DFT results

crystal & symmetry & method & remark & calculated energy band gap [eV] & expt. \\
\hline
CsPrHgTe3 & Cmcm & HSE06 & 4f levels left out & 1.70 & - \\
Ag2CdGeS4 & Pna21 & HSE06 & - & 2.01 & band gap 2.32 eV (orthorhombic, Pna2_1) \\
monoclinic ordered ZnSnSb0.5As1.5 & C2, #5 & HSE06 & - & 0.53 & - \\
Y2BeO4 & Pnma & G0W0 with spin-orbit coupling & - & 6.54 & - \\
cubic ordered Mg0.125Cd0.875Te & F-43m, #216 & HSEsol & - & 1.67 & - \\
Zn3(AsO4)2 & P21/c & HSE06 & - & 4.42 & - \\
orthorhombic SrZnO2 & Pnma, #62 & r2SCAN & - & 2.78 & SrZnO2 (Pnma): band gap 3.95 eV (nanostructure, optical absorption edge) \\
tetragonal NdBiO2Cl2 & P4mm, #99 & r2SCANh & 4f levels left out & 3.71 & - \\
rhombohedral Sr6ScAl(BO3)6 & R-3, #148 & r2SCANh & - & 6.47 & - \\
orthorhombic BaMn2O4 & Pbcn, #60 & HSE06 & - & 4.03 & - \\
orthorhombic ordered Mg0.75Zn0.25S & Pmn2_1, #31 & HSE06 & - & 4.25 & - \\
hexagonal LaRhSn & P-62m, #189 & r2SCAN+rVV10 & - & 0.00 & band gap 0 eV (a metal, no gap) \\
CuZn2AlTe4 & I-42m & r2SCANh & - & 2.25 & - \\
monoclinic Cs6GaSb3 & P2_1/m, #11 & HSE06 & - & 1.07 & - \\
rhombohedral ScSb3Te6 & R-3m, #166 & HSE06+D3 & - & 0.73 & - \\
tetragonal BiAlTeCl4 & I-4, #82 & HSE06 & - & 2.85 & - \\